DFT results

* FeB-type MnB (Pnma): r2SCAN0 atomic volume 9.6 Å³ per atom [experiment: volume 8.58 Å³/atom (diffraction)]
* CuAl2-type Mn₂B: rev-vdW-DF2 atomic volume 8.7 Å³ per atom [experiment: volume 9.29 Å³/atom (diffraction)]
* D022 NbAl₃: PBE0 atomic volume 15.7 Å³ per atom
* calcite-type VBO3 (R-3c): rVV10 atomic volume 9.2 Å³ per atom [experiment: volume 8.64 Å³/atom (diffraction)]
* rocksalt EuS (Fm3̄m, No. 225): revPBE+D3 atomic volume 23.7 Å³ per atom [experiment: volume 26.58 Å³/atom (diffraction)]
* Mg₁₀Si₃O₁₄(OH)₄ (Pnn2, No. 34): HSE06+D3 atomic volume 8.6 Å³ per atom [experiment: volume 8.94 Å³/atom (diffraction)]
* RhSi (P2₁/c, No. 14): r2SCANh atomic volume 13.0 Å³ per atom [experiment: volume 13.04 Å³/atom (diffraction)]
* YSi2 (P6/mmm): SCAN atomic volume 19.0 Å³ per atom [experiment: volume 17.71 Å³/atom (diffraction)]
* ZnBr2 (I41/acd): LAK atomic volume 30.0 Å³ per atom [experiment: volume 29.42 Å³/atom (diffraction)]
* kamiokite (Fe₂Mo₃O₈): BEEF-vdW atomic volume 11.4 Å³ per atom [experiment: volume 11.20 Å³/atom (diffraction)]
* beta-Mg₂Si: rVV10 atomic volume 21.4 Å³ per atom [experiment: volume 21.34 Å³/atom (diffraction)]
* cubic Laves phase LuFe₂: optB88-vdW atomic volume 14.9 Å³ per atom
* mixed-valence perovskite CsAuI₃: BLYP atomic volume 52.0 Å³ per atom [experiment: volume 41.49 Å³/atom (297 K, diffraction)]
* Heusler Mn₂VAl (Fm3̄m, No. 225): optB86b-vdW atomic volume 12.0 Å³ per atom
* EuB₆ (Pm3̄m, No. 221): RPBE atomic volume 10.5 Å³ per atom [experiment: volume 10.51 Å³/atom (diffraction)]
* antifluorite Rb2S (Fm-3m): MS2 atomic volume 38.2 Å³ per atom [experiment: volume 37.31 Å³/atom (diffraction)]
* rock-salt VN (Fm-3m): HSEsol atomic volume 8.9 Å³ per atom [experiment: volume 8.77 Å³/atom (diffraction)]
* CaCl2-type CaBr2 (Pnnm): PBE+D3 atomic volume 32.0 Å³ per atom [experiment: volume 32.74 Å³/atom (diffraction)]
* NbAu₂ (P6/mmm, No. 191): r2SCAN+D4 atomic volume 17.1 Å³ per atom [experiment: volume 16.69 Å³/atom (diffraction)]
* vacancy-ordered double perovskite Cs₂TeI₆: HSEsol atomic volume 43.8 Å³ per atom
* BaGa4Se7 (Pc): vdW-DF-cx atomic volume 26.0 Å³ per atom [experiment: volume 26.01 Å³/atom (93 K, diffraction)]
* rhombohedral perovskite CsGeBr₃: r2SCAN+D3 atomic volume 35.4 Å³ per atom
* AlVTe₂O₈ (P2₁/c, No. 14): vdW-DF3-opt2 atomic volume 12.7 Å³ per atom [experiment: volume 13.05 Å³/atom (298 K, diffraction)]
* Tl2CeP2S7 (P21/c): revPBE (remark: it relaxed far from the starting structure) atomic volume 31.3 Å³ per atom [experiment: volume 25.06 Å³/atom (175 K, diffraction)]